{"formula": "Sc3GeTe2", "sg": "Fddd", "case": "(001) surface, 18.0 Å thick film", "xc": "DFT (LDA)", "calculated bandgap [eV]": 0.0}
{"formula": "Au3Cu2Ge", "sg": "P4/mmm", "xc": "r2SCAN+SOC", "calculated bandgap [eV]": 0.0}
{"formula": "ScSeS", "sg": "C2/m", "xc": "DFT-HSE06", "calculated bandgap [eV]": 0.9}
{"formula": "Ti6CuGa2", "sg": "P-62m", "case": "(10-10) surface, 6.3 Å thick film", "xc": "HSEsol", "calculated bandgap [eV]": 0.0}
{"formula": "ZrMo4", "sg": "I4/m", "case": "(100) surface, 3.6 Å thick film", "xc": "DFT-r2SCAN", "calculated bandgap [eV]": 0.0}
{"formula": "Cs2TaBr6", "sg": "P-3m1", "xc": "MS0", "calculated bandgap [eV]": 0.0}
{"formula": "NbNi2", "sg": "P63/mmc", "xc": "DFT-HSE06", "calculated bandgap [eV]": 0.0}
{"formula": "ordered Zn0.625Cd0.375Te", "sg": "P1", "xc": "GW (G₀W₀@r2SCAN)", "calculated bandgap [eV]": 1.9}
{"formula": "Mo3IrPt2", "sg": "P2/m", "case": "(100) surface, 14.6 Å film", "xc": "DFT-HSE06", "calculated bandgap [eV]": 0.0}
{"formula": "Co2GaGe2", "sg": "P-3m1", "case": "(0001) surface, 4.7 Å film", "xc": "WC", "calculated bandgap [eV]": 0.0}
{"formula": "Ca3Ni2Ga4", "sg": "C2/m", "xc": "DFT-HSE06", "calculated bandgap [eV]": 0.0}
{"formula": "Sc2Ni3Si", "sg": "P63/mmc", "xc": "HSE12", "calculated bandgap [eV]": 0.0}
{"formula": "InAl2Sb3", "sg": "Cc", "xc": "HISS+SOC", "calculated bandgap [eV]": 1.6}
{"formula": "Cu2InGaSe2Te2", "sg": "C2", "case": "(100) surface, 14.7 Å thick film", "xc": "DFT-HSE06", "calculated bandgap [eV]": 1.7}
{"formula": "CrTeSe4", "sg": "P2/m", "xc": "DFT-HSE06", "calculated bandgap [eV]": 0.0}
{"formula": "MnAu3", "case": "(100)-oriented slab, ≈8 Å thick, Au → Ag substitution at the outermost Au sites", "xc": "HSE12s", "calculated bandgap [eV]": 0.0}
{"formula": "AgCl", "sg": "R3m", "xc": "DFT-HSE06", "calculated bandgap [eV]": 2.6, "expt.": "AgCl (Fm-3m): band gap 3.25 eV"}
{"formula": "Sr3Ca4", "sg": "I4/mmm", "case": "(001) surface, 15.1 Å thick film", "xc": "WC", "calculated bandgap [eV]": 0.0}
{"formula": "ScHfCu", "sg": "P4/nmm", "xc": "WC", "calculated bandgap [eV]": 0.0}
{"formula": "Au2Sn3", "sg": "R-3c", "case": "(10-11) surface, 5.9 Å thick film", "xc": "HSEsol+SOC", "calculated bandgap [eV]": 0.0}
{"formula": "TiPtAl5", "sg": "P4/mmm", "xc": "DFT-HSE06", "calculated bandgap [eV]": 0.0}
{"formula": "MgLaAu2Zn2", "sg": "P-3m1", "case": "(10-10) surface, 15.5 Å thick film", "xc": "DFT-PBEsol", "calculated bandgap [eV]": 0.0}
{"formula": "Ca3Mg4Y2", "sg": "P-3m1", "case": "(10-11) surface, 12.9 Å thick film", "xc": "HISS", "calculated bandgap [eV]": 0.0}
{"formula": "ordered Ba2.5Ca0.5Mg2", "sg": "P4/mmm", "case": "(110) surface, 12.2 Å thick film", "xc": "DFT-r2SCAN", "calculated bandgap [eV]": 0.0}
{"formula": "HfH2Se2", "sg": "C2/m", "case": "(010) surface, 11.4 Å film", "xc": "DFT-HSE06", "calculated bandgap [eV]": 1.7}
{"formula": "SrAu2Sn2", "sg": "P21/m", "case": "(010) surface, 4.6 Å thick film", "xc": "HSEsol", "calculated bandgap [eV]": 0.0}
{"formula": "Ta4IrCo", "sg": "P4/mcc", "xc": "HISS", "calculated bandgap [eV]": 0.0}
{"formula": "Mg8Bi", "sg": "I4/mmm", "case": "(100) surface, 4.9 Å film", "xc": "WC", "calculated bandgap [eV]": 0.0}
{"formula": "KCaBrI2", "sg": "P21/m", "xc": "DFT-HSE06", "calculated bandgap [eV]": 5.1}
{"formula": "MgZnIn", "case": "(11-20)-oriented slab, film thickness ~9 Å", "xc": "DFT-r2SCAN", "calculated bandgap [eV]": 0.0}
{"formula": "TiSe2 (titanium diselenide)", "sg": "Fd-3m", "case": "(001) surface, 10.0 Å thick film", "xc": "optB88-vdW", "remark": "doubtful: the gap is so narrow that the bands may be crossed or inverted", "calculated bandgap [eV]": 0.0, "expt.": "bulk TiSe2 (1T, normal state (1x1x1), P-3m1): band gap 0.08 eV (300 K, ARPES)"}
{"formula": "BiSeBr (bismuth selenobromide)", "sg": "P3m1", "xc": "sX-LDA", "calculated bandgap [eV]": 1.7, "expt.": "BiSeBr (Pnma): band gap 1.5 eV (experimental value quoted from Springer Materials)"}